First-principles data

crystal & space group & system & method & result & lab value \\
\hline
Al4GeSe2 & R-3m, No. 166 & - & DFT-r2SCAN & formation energy -0.38 eV atom⁻¹ & - \\
NaCl-type yttrium monoarsenide & - & - & DFT-r2SCAN & mean atomic volume 24.7 Å³ per atom & volume = 24.21 Å³/atom (diffraction) \\
dimolybdenum phosphide & Pnma, No. 62 & - & DFT-r2SCAN & mass per unit volume 8.42 g/cm^3; energy relative to the most stable decomposition products 161 meV per atom; cohesive energy 5.20 eV atom⁻¹; DOS at the Fermi level 0.50 per eV per atom & - \\
Nd7Sc8ThO24 & Pm, No. 6 & - & DFT-r2SCAN & mean atomic volume 13.0 Å³ per atom & - \\
pyrochlore cadmium pyrotantalate & - & - & DFT-r2SCAN & mass per unit volume 8.27 g/cm^3; energy relative to the most stable decomposition products -27 meV per atom; cohesive energy 5.92 eV atom⁻¹ & - \\
MnTiO4 & P-421m, No. 113 & - & r2SCAN+U & largest atom-resolved magnetic moment 2.57 Bohr magnetons; μ_0M_s 0.00 T; energy gain of the FM state over the most stable alternative spin configuration -8 meV per magnetic atom & - \\
CoRuP2 & Pmn21, No. 31 & (120) surface plane, NSP calculation & DFT-r2SCAN & surface energy 1.48 J m-2 & - \\
Zr7N8 & R-3m, No. 166 & (0001) surface plane & DFT-r2SCAN & surface energy 0.49 J m-2 & - \\
Ca2Y2CuAu3Si4 & P-3m1, No. 164 & - & DFT-r2SCAN & K0 86 GPa & - \\
RbK2NaIn4O8 & R-3m, No. 166 & - & r2SCANh & calculated minimum direct band gap 3.66 eV; calculated band gap with SOC 3.63 eV; mass per unit volume 5.71 g/cm^3 & - \\
ZnInGeAs3 & Cm, No. 8 & - & DFT-HSE06 & calculated minimum direct band gap 0.31 eV; calculated band gap with SOC 0.24 eV & - \\
Ni2Sn & P63/mmc & - & DFT-r2SCAN & rigidity modulus 44 GPa; modulus of elasticity in tension 121 GPa & - \\